First-principles data

Within PET-MAD-S 1.6+D3(BJ) (machine-learned potential), ordered Sc0.5In0.5N (R-3m, rhombohedral) is found to have a Voigt–Reuss–Hill shear modulus of 119.5 GPa, a Young's modulus (Voigt–Reuss–Hill average) of 299.0 GPa, a single-crystal elastic constant C11 of 396.4 GPa, a single-crystal elastic constant C12 of 113.2 GPa, a single-crystal elastic constant C13 of 100.6 GPa and a single-crystal elastic constant C33 of 384.4 GPa.
ordered W0.5Mo0.5 (Cmmm, orthorhombic) (+2% biaxial strain in the (010) plane) was studied in EAM (force field), where its strain energy per atom equals 18.98 meV atom⁻¹ and its mean in-plane stress σ∥ (positive = tensile) equals 9.228 GPa.
AuNiSi4 (P4/mmm, tetragonal) (at 3 GPa) was studied in PBEsol, where its mean atomic volume equals 15.0 A^3/atom.
B2C2Ge3Hg3 (P-6m2, hexagonal) was studied in PBEsol (remark: doubtful), where its lattice constant c equals 14.86 Å and its first-shell ⟨d⟩ at the Hg site equals 2.600 Å.
Within PBEsol, Cd4NiSe5 (R3m, rhombohedral) (at 2 GPa) is found to have a calculated bandgap energy of 0.00 eV.
CuPt (P4/mmm) (at 1.5 GPa) was studied in vdW-DF2, where its calculated bandgap energy equals 0.00 eV.
Within LDA (VWN), Ag2AuInPd (R3m, rhombohedral) is found to have an electronic density of states near the Fermi level (within about 0.2 eV) of 0.321 states/eV per atom.
MnP-type NiSi (Pnma, orthorhombic) (-2.4% biaxial strain in the (001) plane) was studied in PBEsol, where its mean atomic volume equals 11.6 A^3/atom. In experiments on unstrained NiSi (Pnma), the volume is 12.10 Å³/atom (diffraction).
Within PBEsol, ordered Ge0.5Sn0.5O2 (Cmmm, orthorhombic) is found to have a min. optical phonon freq. at Γ (imag. as negative) of 116.5 1/cm.
B2AsSb (P-4m2) (-2% biaxial strain in the (001) plane) was studied in PBE, where its relative change in the (001) interplanar spacing equals 1.051 %.
ordered Na0.5Li0.5BaSb (P-62m, hexagonal) was studied in PBEsol, where its calculated lowest direct bandgap equals 0.699 eV.
LuO4Ta (Immm, orthorhombic) was studied in r2SCAN, where its harmonic mean of the directional hole effective masses equals 0.992 m_0 and its configurational energy (Cmmm ordering taken as zero) equals -25.64 meV atom⁻¹.
ScHfCo2 (P4/mmm) (P4/mmm order with 67% unlike pairs) was studied in PBE, where its heat of formation equals -0.41 eV per atom.
Within PBE, Mg7Ti (P-6m2, hexagonal) (-0.75% biaxial strain in the (0001) plane) is found to have a lattice parameter along the a axis of 6.308 Å, a lattice constant c of 5.028 Å, a crystal density of 2.089 g/cm³, an average nearest-neighbor distance of 3.088 Å, a shortest Ti nearest-neighbour distance of 3.072 Å and a maximum first-shell Ti–neighbour separation r_max of 3.154 Å.
Ba2HfTe4 (I4/mmm, tetragonal) was studied in RPBE, where its Voigt–Reuss–Hill shear modulus equals 15.81 GPa, its Young's modulus (Voigt–Reuss–Hill average) equals 41.72 GPa, its single-crystal elastic constant C11 equals 74.78 GPa, its single-crystal elastic constant C12 equals 19.15 GPa, its single-crystal elastic constant C13 equals 22.61 GPa and its single-crystal elastic constant C33 equals 67.62 GPa.
An atomically thin sheet of Sb2Te3 (-2% biaxial strain in its plane) was studied in PBE+D4, where its calculated bandgap energy equals 0.84 eV.
Co2Fe5Pd3 (P4/mmm, tetragonal) was studied in EAM (force field), where its mean atomic volume equals 12.6 A^3/atom.
O2Si (P6222, hexagonal) was studied in AM05, where its mean atomic volume equals 13.9 A^3/atom. Measurements on it find a volume of 13.23 Å³/atom (diffraction).
Within r²SCAN+rVV10, an atomically thin sheet of FeGa2Li3S6 (remark: not the ground state) is found to have a VBM depth below vacuum of 6.83 eV.
CO6Si2 (C222, orthorhombic) was studied in SevenNet-l3i5 (machine-learned potential) (remark: without LO-TO splitting), where its highest Γ-point phonon frequency equals 1220 1/cm.
Within HSE06@PBE, beta-Ga2O3 (C2/m, monoclinic) is found to have a calculated lowest direct bandgap of 4.025 eV. In the lab, it shows a smallest direct gap of 4.9 eV (β, ARPES).
Within PBEsol, NbO4W (Cmmm, orthorhombic) is found to have a mean atomic volume of 11.3 A^3/atom.
Within GFN1-xTB (tight binding), hexagonal graphite (C) (remark: doubtful: differences from other cells or methods may come from unequal k-meshes, smearings or other settings) is found to have a min. optical phonon freq. at Γ (imag. as negative) of -28.00 1/cm.
Within PBE+D3(BJ), BiC2Ta (P3m1, trigonal) is found to have a crystal density of 10.04 g/cm³, an average nearest-neighbor distance of 2.187 Å, a lattice parameter along the a axis of 3.611 Å, a lattice constant c of 12.13 Å and a first-shell ⟨d⟩ at the Ta site of 2.127 Å.
CsH2O4Sb (P21, monoclinic) (-1.5% biaxial strain in the (001) plane) was studied in PBE, where its electron effective mass m* equals 0.63 m_0.
Within HSEsol, As2PbSn (R3m, rhombohedral) (remark: doubtful: the step to a band edge, which was taken from another method's bands, may not hold here) is found to have a calculated lowest direct bandgap of 0.811 eV.
fluorite-type PtSn2 (Fm-3m) was studied in PBE, where its electronic density of states near the Fermi level (within about 0.2 eV) equals 0.362 states/eV per atom and its Fermi velocity averaged over the Fermi surface equals 8.877 10⁵ m/s.
Within PBE, Fe2Ni (I4/mmm, tetragonal) (+1.6% biaxial strain in the (001) plane, other dimensions held) is found to have a magnetic moment per atom of 1.94 μB/atom.
Within PET-OMAD-S+D3(BJ) (machine-learned potential), ordered In0.5Ga0.5Sb (P3m1, trigonal) (-1.5% uniaxial strain along [0001]) is found to have a mean atomic volume of 30.2 A^3/atom.
Within r2SCAN, Au2Ti (I4/mmm, tetragonal) (-0.8% biaxial strain in the (001) plane) (remark: without LO-TO splitting) is found to have a highest Γ-point phonon frequency of 222 1/cm.
Within MACE-MPA-0+D3(BJ) (machine-learned potential), In3Ga4As3Sb4 (R3m) is found to have an incompressibility of 52 GPa.
Mo2W (P-3m1, trigonal) was studied in PBE, where its electronic density of states near the Fermi level (within about 0.2 eV) equals 0.557 states/eV per atom.